Simulation summary

DFT (r2SCAN) run on InCd₃Rb₂ (space group Pmma) finished: compression modulus = 18 GPa
DFT (r2SCAN) run on La₂GeSi₂ (space group Cmcm) finished: compression modulus = 77 GPa
DFT (r2SCAN) run on NbPS (space group Immm) finished: compression modulus = 150 GPa
r²SCAN+U run on Ba6Y2Fe4O15 (space group P2/c) finished: compression modulus = 93 GPa
DFT (r2SCAN) run on Ga₁₀CaO₁₆ (space group R3m) finished: compression modulus = 179 GPa
r²SCAN+rVV10 run on YCa₃Se₄ (space group Cmmm) finished: compression modulus = 61 GPa
r²SCAN+rVV10 run on defect chalcopyrite In₂ZnTe₄ finished: compression modulus = 32 GPa
r²SCAN+rVV10 run on Ta2O3(TeO3)2 (space group P21/c) finished: compression modulus = 50 GPa
DFT (r2SCAN) run on CoGa2Al6 (space group P-1) finished: compression modulus = 77 GPa
DFT (r2SCAN) run on HfSc₅N₆ (space group C2/m) finished: compression modulus = 225 GPa
DFT (r2SCAN) run on Gd3FeO6 (space group Cmc21) finished: compression modulus = 143 GPa
DFT (r2SCAN) run on Y₄Ge₃ (space group I4̄3d) finished: compression modulus = 71 GPa
DFT (r2SCAN) run on Mg2TeSe (space group R3m) finished: compression modulus = 42 GPa
DFT (r2SCAN) run on Nb₄Sr₃KO₁₂ (space group Im3̄m) finished: compression modulus = 185 GPa
r²SCAN+U run on inverse spinel Ga₂MgO₄ (space group Imma) finished: compression modulus = 197 GPa [measured: Ga2MgO4 (spinel, Fd-3m): bulk modulus = 192 GPa (single crystal, 298 K, derived from measured elastic stiffnesses)]
DFT (r2SCAN) run on antiperovskite PtMn₃N (space group Pm3̄m) finished: compression modulus = 140 GPa
DFT (r2SCAN) run on gadolinium gallium garnet (Ga₅Gd₃O₁₂) finished: compression modulus = 173 GPa [measured: bulk modulus = 173.02 GPa (garnet, single crystal, 293 K, Hill average of single-crystal constants, adiabatic, ultrasonic pulse)]
DFT (r2SCAN) run on Ti₂MnS₆ (space group C2/m) finished: compression modulus = 27 GPa
r²SCAN+U run on Ta₂Mn₄O₉ (space group P3̄c1) finished: compression modulus = 159 GPa [measured: bulk modulus = 153.3 GPa (powder, high-pressure synchrotron XRD)]
DFT (r2SCAN) run on Al4As2O9 (space group Pbam) finished: compression modulus = 123 GPa
r²SCAN+rVV10 run on Sn₂Rb₂O₃ (space group I2₁3) finished: compression modulus = 28 GPa
DFT (r2SCAN) run on AsTe (space group Fm3̄m) finished: compression modulus = 68 GPa
r²SCAN+rVV10 run on InCu₂Tb (space group Fm3̄m) finished: compression modulus = 100 GPa
r²SCAN+rVV10 run on cubic spinel Al₂ZnS₄ finished: compression modulus = 97 GPa
DFT (r2SCAN) run on BaTi4O9 (space group Pmmn) finished: compression modulus = 154 GPa
DFT (r2SCAN) run on Co₂Fe₅ (space group R3̄m) finished: compression modulus = 196 GPa
DFT (r2SCAN) run on NiTiSb (space group F4̄3m) finished: compression modulus = 132 GPa
DFT (r2SCAN) run on Al₄Au₃Sr (space group P4/mmm) finished: compression modulus = 90 GPa
DFT (r2SCAN) run on 9R-BaGeO₃ finished: compression modulus = 128 GPa
DFT (r2SCAN) run on TiZnGd₂O₆ (space group P2₁/c) finished: compression modulus = 183 GPa
DFT (r2SCAN) run on Ga₈Ir₃Tb₃ (space group Immm) finished: compression modulus = 111 GPa
r²SCAN+U+rVV10 run on orthorhombic InS finished: compression modulus = 35 GPa